compound & space group & case & functional & remark & result & measured \\
\hline
LuN & Fm-3m & on the r2SCAN structure & LC-ωPBE & - & calculated electronic band gap 5.3 eV & band gap = 1.55 eV (rock-salt) \\
perovskite LaInO3 & - & on the r2SCAN structure & LC-ωPBE & - & calculated direct band gap 9.66 eV & - \\
rock-salt HfN & Fm-3m & - & BEEF-vdW & - & unit cell dimension a 4.550 angstrom & a = 4.52 Å (fcc) \\
DyCuGe & P63mc & - & PBE & - & cell volume per atom 19 Å³ per atom & - \\
Eu9MgB20O41S2 & #176 & - & PBEsol & - & Eu spin moment 6.32 μ_B & - \\
orthoferrosilite (FeSiO3) & - & - & B3LYP & in its own antiferromagnetic order & magnetic moment 0.0 μB/atom & - \\
EuB6 & Pm-3m & - & r2SCAN & - & cell volume per atom 10 Å³ per atom & volume = 10.51 Å³/atom (diffraction) \\
V4O7 & #2 & - & HSEsol & - & Debye temperature θD 711 K & Debye temperature = 729 K \\
In & #139 & - & r2SCAN+rVV10 & in the listed cell's axes, as a mean over any domains of the calculated Fm-3m structure; from a calculation that gave no moduli & stiffness matrix element C11 52.0 GPa; stiffness matrix element C12 39.9 GPa; stiffness matrix element C13 47.0 GPa; stiffness matrix element C33 44.9 GPa; stiffness matrix element C44 6.1 GPa; stiffness matrix element C66 -1.05 GPa & C11 = 45.1 GPa (bct, single crystal, 300 K), C12 = 39.5 GPa (single crystal, 293 K), C13 = 41.5 GPa (tetragonal, single crystal), C33 = 44.9 GPa (tetragonal, single crystal), C44 = 6.51 GPa (tetragonal, single crystal, 300 K, adiabatic), C66 = 12.2 GPa (tetragonal, single crystal, 300 K, adiabatic) \\
Mn2Mo3O8 & #186 & - & PBE+D3 & D3 may have made this false & E_f -1.8 eV/atom & - \\
marcasite-type RuAs2 & Pnnm & on the r2SCAN structure & G0W0 from r2SCAN, plus r2SCAN's shift by spin-orbit coupling & - & calculated electronic band gap 0.9 eV & band gap = 0.8 eV (powder, 300 K, optical reflectance) \\
hcp Tc & P63/mmc & - & HSE06+D3 & - & orientation-averaged shear modulus G 144 GPa; orientation-averaged Young's modulus 383 GPa; isotropic Poisson ratio ν 0.327; stiffness matrix element C11 592 GPa; stiffness matrix element C12 299 GPa; stiffness matrix element C13 215 GPa & shear modulus = 123 GPa (hcp, polycrystal, 298 K), Young's modulus = 318 GPa (hcp, polycrystal, 298 K), Poisson's ratio = 0.31 (hcp) \\
kyawthuite (BiSbO4) & #15 & - & r2SCAN0 & the highest of several in any direction & Γ-point LO phonon wavenumber 808 cm^-1 & - \\
RbCoF3 & #221 & - & optB88-vdW & - & calculated electronic band gap 0.7 eV & - \\
chalcopyrite CdGeAs2 & - & - & PBE & - & K0 52 GPa & bulk modulus = 69.7 GPa \\
HoVO4 & I41/amd & - & PBE+U & - & unit cell dimension a 7.162 angstrom; unit-cell parameter c 6.299 angstrom & a = 7.121, c = 6.293 Å (diffraction) \\
perovskite SmCrO3 & - & - & HSEsol & 4f moments left out & Cr spin moment 2.37 μ_B & - \\
Cs2AgBiCl6 double perovskite & #225 & - & rVV10 & - & K0 30 GPa & - \\
cubic EuF2 & - & - & vdW-DF-cx & - & magnetic moment 2.3 μB/atom & - \\
beta-Ga2O3 & C2/m & - & SCAN & - & unit cell dimension a 12.250 angstrom; b lattice parameter 3.041 angstrom; unit-cell parameter c 5.809 angstrom; interaxial angle β 103.74 deg & a = 12.21, b = 3.04, c = 5.8 Å (monoclinic beta, on the paper's own axes) \\
Hg2SO4 & #13 & - & MACE-MPA-0 (a learned potential that was trained on PBE), at its own relaxed structure and not DFT's & - & E_f -0.9 eV/atom & formation enthalpy = -743.1 kJ/mol, or -1.1 eV/atom (monoclinic, 298 K) \\
alpha-B6O & - & - & r2SCAN+D4 & - & orientation-averaged shear modulus G 221 GPa; orientation-averaged Young's modulus 508 GPa; isotropic Poisson ratio ν 0.147; stiffness matrix element C11 622 GPa; stiffness matrix element C12 129 GPa; stiffness matrix element C13 49.0 GPa & shear modulus = 198 GPa (ceramic, 298 K, with <1% B2O3, extrapolated to zero porosity), Young's modulus = 484 GPa (polycrystal, 99% dense, pulse-echo ultrasound) \\
CsCl-type TiFe & - & - & rVV10 & - & stiffness matrix element C33 385 GPa; stiffness matrix element C44 79.6 GPa; stiffness matrix element C66 79.6 GPa & C44 = 74.9 GPa (B2 (CsCl type), ultrasonic resonance and velocity) \\
fcc Pb & - & - & r2SCAN+D4 & - & cell volume per atom 31 Å³ per atom & volume = 30.32 Å³/atom (diffraction) \\